First-principles data

Calculations on Bi3SbO7 [P-1] with r²SCAN yield a K0 of 83 GPa. Calculations on Mn3Ni9Ga4 [P4/mmm] with r²SCAN yield a K0 of 175 GPa. Calculations on YFe2Al [Pmma] with r²SCAN yield a K0 of 90 GPa. Calculations on Sr2Pd3Bi2 [C2/m] with r²SCAN+rVV10 yield a K0 of 67 GPa. Calculations on Bi3In4S10 [P-1] with r²SCAN yield a K0 of 47 GPa. With r²SCAN+rVV10, we obtain for Ba2PtSb2 [C2/m] a K0 of 46 GPa. With r²SCAN, we obtain for Nb6PtAu [Pm-3] a K0 of 205 GPa. Calculations on La4Rh2Ga [Cc] with r²SCAN yield a K0 of 51 GPa. Calculations on La2CoNiC [P4/mmm] with r²SCAN yield a K0 of 89 GPa. With r²SCAN+U, we obtain for BaNd2Mn2O7 [I4/mmm] a K0 of 158 GPa. Calculations on Bi2GeO5 [Cm] with r²SCAN yield a K0 of 46 GPa. When LaAg (Pm-3m) is measured, the bulk modulus is 48.9 GPa (270 K, from measured elastic constants). With r²SCAN, we obtain for LaAg [Cmcm] a K0 of 50 GPa. Calculations on Cr2TaTe6 [C2/m] with r²SCAN+rVV10 yield a K0 of 31 GPa. With r²SCAN, we obtain for Zr2Co2Ag [P4/mbm] a K0 of 128 GPa. Calculations on CaNi2GeAs [I4mm] with r²SCAN yield a K0 of 98 GPa. With r²SCAN, we obtain for SrRu2Ge2 [I4/mmm] a K0 of 83 GPa.